CaTlBi intermetallic [#216] | r2SCAN meta-GGA | lowest optical-branch frequency at the BZ center (negative for an imaginary mode): 74.29 cm^-1
ordered BaZr0.5Ti0.5O3 [#225] | DFT-LDA | calculated band gap E_g: 2.3 eV [measured: BaZr0.5Ti0.5O3 (alloy, Pm-3m): band gap 3.3 eV (diffuse reflectance)]
HfVO4 [I-4m2] | PET-OMat-S (machine-learned potential) (remark: without LO-TO splitting) | maximum zone-center phonon frequency (no LO-TO splitting): 655 cm^-1
NbCo intermetallic [#221] | DFT (PBEsol) (remark: without LO-TO splitting) | maximum zone-center phonon frequency (no LO-TO splitting): 183 cm^-1
vanadium nitride VN [#194], at the lattice parameters of MoN | DFT (PBEsol) | average distance from each atom to its closest neighbor: 2.160 Å | average distance from the V site to its 6 nearest neighbors: 2.160 Å
Mn2HgSn intermetallic [#47], (100) biaxial strain, ε = +3% | DFT (PBE) | average DOS within approximately ±0.4 eV of the Fermi level: 0.683 states/eV per atom | largest atomic spin magnetic moment: 3.588 Bohr magnetons | energy relative to the unstrained structure: 9.189 meV/atom | direction-averaged in-plane stress σ_ip (positive for tension): 2.630 GPa
lanthanum copper iodide La2Cu2I [#187], at the lattice parameters of La2Ni2I | DFT (PBEsol) | average DOS within approximately ±0.2 eV of the Fermi level: 0.800 states/eV per atom
magnesium tin oxide MgSn3O4 [#25], under 4.5 GPa pressure | rev-vdW-DF2 | lattice parameter a: 3.738 Å | length of lattice vector b: 7.660 Å | c: 4.406 Å | theoretical density: 5.849 g/cc | average distance from each atom to its closest neighbor: 2.097 Å
potassium silver sulfide K5AgS3 [#189], (0001) biaxial strain, ε = +1% | PET-OMat-S (machine-learned potential) | energy relative to the unstrained structure: 1.124 meV/atom | direction-averaged in-plane stress σ_ip (positive for tension): 0.506 GPa
NiFe [P4/nmm], +2% biaxial strain in the (110) plane, other dimensions held | r2SCAN meta-GGA | average DOS within approximately ±0.2 eV of the Fermi level: 0.894 states/eV per atom | Fermi velocity averaged over the Fermi surface: 3.293 10⁵ m/s | spin polarization ratio near the Fermi energy: -66.92 % | largest atomic spin magnetic moment: 2.898 Bohr magnetons [measured: unstrained Fe0.5Ni0.5 (alloy, Fm-3m): ordered moment 2.6 μB (for Fe, neutron diffraction and magnetometry)]
copper cobalt oxide CuCo5O8 [#166] | r2SCAN meta-GGA | largest atomic spin magnetic moment: 2.510 Bohr magnetons
ordered Sn0.25Si0.75O2 [#12], (100) biaxial strain, ε = +1% | GW (G0W0@PBE) | calculated direct band gap: 5.619 eV